DFT results

Task: estimate the GGA-PBE result for a two-dimensional (2D) nanosheet of niobium ditelluride.
Answer: mean nearest-neighbour (NN) spacing 2.817 angstrom, vertical distance between the top and bottom atoms 3.687 angstrom, lattice parameter a 3.690 angstrom and average distance from the Te site to its 3 nearest neighbors 2.817 angstrom

Q: What does MACE-MPA-0 (machine-learned potential) give for Co6SnGeSi in P-6?
A: The volume is 12.7 A^3/atom.

Q: What does GGA-PBEsol give for wurtzite AlN in P63mc (-0.8% uniaxial strain along [11-20])?
A: The mean strain normal to the load axis is 0.202 %.

Q: What does DFT-LDA give for zincite (zinc oxide)?
A: The volume is 11.4 A^3/atom.
In the lab, it shows a volume of 11.80 Å³/atom (diffraction).